First-principles data

BaIn₂O₄ in R3̄m, No. 166 | LDA | average volume per atom: 16.8 Å3/atom; vs experiment: BaIn2O4 (P21/c): volume 14.68 Å³/atom (diffraction)
PAs3Te6 in P21/m | r²SCAN | average volume per atom: 31.2 Å3/atom